compound; space group; system; theory; remark; result; measured
PtAg5; P-6m2; -; HSE06; doubtful; density of states within about 0.4 eV of the Fermi level 0.290 states/eV per atom; -
BaIn2O4; #227; neutral oxygen-site vacancy, supercell size: 28 atoms; HSE06; -; "computed widest gap near the Fermi level 1.843 eV; computed gap between filled and empty levels 1.843 eV"; undoped BaIn2O4 (monoclinic, P21/c): band gap = 2.8 eV (powder, diffuse reflectance)
CoPd5; Cmmm; (100) surface, 3.8 Å film; HSE06; -; computed band gap 0.00 eV; -
Pt5GaAs; #123; germanium-for-arsenic substitution, 1 in every 4 substituted; r2SCAN; -; density of states within about 0.4 eV of the Fermi level 0.258 states/eV per atom; -